Simulation summary

crystal, symmetry, case, theory, remark, result, experimental value
LaPtSb, F-43m, -, GGA-PBEsol, -, bulk modulus 97 GPa, -
GaBNAs, P-6m2, at 1 GPa, HSE06+D3, -, volume 15.9 Å³/atom, -
Cu3Rh2Ba, "P6/mmm, #191", -, SevenNet-0 (machine-learned potential), -, shear modulus (Hill average) 41.37 GPa; Young's modulus (Hill average) 108.6 GPa; elastic constant C11 116.8 GPa; elastic constant C12 60.07 GPa; elastic constant C13 89.72 GPa; elastic constant C33 232.2 GPa, -
V4AuC2S, P-6m2, -, r²SCAN, -, resistivity from phonons at 300 K (in the basal plane) 47.05 μΩ cm; resistivity from phonons at 300 K (along c) 89.73 μΩ cm; electron-phonon coupling constant λ 0.534; electrons' mean free path at 300 K 2.638 nm, -
Zr2MgN, "R3m, #160", -, r²SCAN, -, "resistivity times mean free path, ρλ (in the basal plane) 14.62 10⁻¹⁶ Ω m²; resistivity times mean free path, ρλ (along c) 21.38 10⁻¹⁶ Ω m²", -
ilmenite-type MgGeO3, -, +3% biaxial strain parallel to (10-10), mBJ, -, calculated band gap 5.68 eV, "unstrained MgGeO3 (Pbca): optical gap = 5.68 eV (polycrystal, 295 K, diffuse reflectance)"
PbSn2Si, "P3m1, #156", pressurized to 4.5 GPa, r²SCAN, -, lowest optical phonon at the zone centre (negative if imaginary) 15.27 cm⁻¹, -
Sc2S3, "C2/m, #12", -, M08-HX, -, calculated smallest direct gap 4.922 eV, "Sc2S3 (Fddd): band gap = 2.53 eV (powder, diffuse reflection spectroscopy)"
TiZrBa2O6, "Fm-3m, #225", -, TM, -, volume 13.8 Å³/atom, -
ordered Mg0.5Cd0.5O, "Pmmn, #59", -, GGA-PBEsol, -, bulk modulus 150 GPa, -
Cu3Au-type Pt3V, -, uniaxial strain ∥ [001]: +3%, CHGNet 0.3.0 (machine-learned potential), -, lowest optical phonon at the zone centre (negative if imaginary) 35.08 cm⁻¹, -
KCuCl2, R-3m, +2% biaxial strain in the (0001) plane, GGA-PBEsol, without LO-TO splitting, top optical phonon 422 cm-1, -
VHfTaC3, P-3m1, -, TM, -, density of states within about 0.4 eV of the Fermi level 0.335 states/eV per atom, -
Pt2S2SeTe, "P3m1, #156", -, rev-vdW-DF2, -, bulk modulus 47 GPa, -
MgZnZrTiN4, P2/m, -, HSE, -, highest zone-centre vibration of the computed cell 704.3 cm⁻¹, -
Na2TlInBr4, P2/m, +1.5% uniaxial strain along [100], GGA-PBEsol, -, calculated smallest direct gap 2.371 eV, -
GaRbO2, "I-42d, #122", -, SCAN, -, mean electron mass 0.36 m_e, -
GaAl2N3, Imm2, -, PET-MAD-S 1.6+D3(BJ) (machine-learned potential), -, volume 10.7 Å³/atom, -
PtRb2O2, "Immm, #71", -, GGA-PBEsol, -, calculated smallest direct gap 1.625 eV, -
Cu2PtIr, "P4mm, #99", with the lattice vectors of IrNiCu2, HSE, -, calculated band gap 0.00 eV, -
ScZrRuCo, P4mm, -, r²SCAN, -, density of states within about 0.4 eV of the Fermi level 0.446 states/eV per atom, -
La2Cu2Sn, Immm, -, GGA-PBEsol, -, volume 22.8 Å³/atom, -
Ag3ScMgCa, "I4/mmm, #139", -, PET-OMAD-S (machine-learned potential), -, shear modulus (Hill average) 15.21 GPa; Young's modulus (Hill average) 41.86 GPa; highest zone-centre vibration of the computed cell 222.6 cm⁻¹; energy of mixing from Ca2ScAg3 and Mg2ScAg3 in the P4/mmm structure 10.95 meV/atom; Poisson's ratio (Hill average) 0.376; longitudinal speed of sound in a polycrystal 3.619 km/s, -
Ga5N4Sb, "I-4m2, #119", -, GFN1-xTB (tight binding), -, volume 15.4 Å³/atom, -
Sn2Cu2Sr, "C2/m, #12", uniaxial strain ∥ [001]: -1%, r2SCAN+D3(BJ), -, "density of states within about 0.2 eV of the Fermi level 0.390 states/eV per atom; energy relative to the unstrained cell 0.589 meV/atom; uniaxial stress, positive in tension -0.861 GPa", -
PbSiS4, "I-4, #82", -, AM05, -, calculated smallest direct gap 1.129 eV, -
ordered AlAs0.75Sb0.25, "Pmm2, #25", -, PET-OMAD-S (machine-learned potential), without LO-TO splitting, top optical phonon 363 cm-1, -
Lu3As2Bi, P-3m1, -, HSE, -, lowest optical phonon at the zone centre (negative if imaginary) 69.26 cm⁻¹, -
GaNaO2, "R-3m, #166", -, MS2, -, calculated smallest direct gap 1.658 eV, -
Ir3Mn3Mo3Si2Ge, "Imm2, #44", -, AM05, doubtful, net moment 0.54 μB/atom, -
GaZnHfMg, "Pmmm, #47", -, r²SCAN, -, lattice constant a 3.891 Å; lattice constant b 4.146 Å; lattice constant c 4.296 Å; density 8.097 g/cm³; mean distance to the nearest neighbour 2.843 Å; shortest distance from Zn to its first shell of neighbours 2.843 Å, -
Ni5Re, "Cmmm, #65", -, r²SCAN, without LO-TO splitting, top optical phonon 280 cm-1, -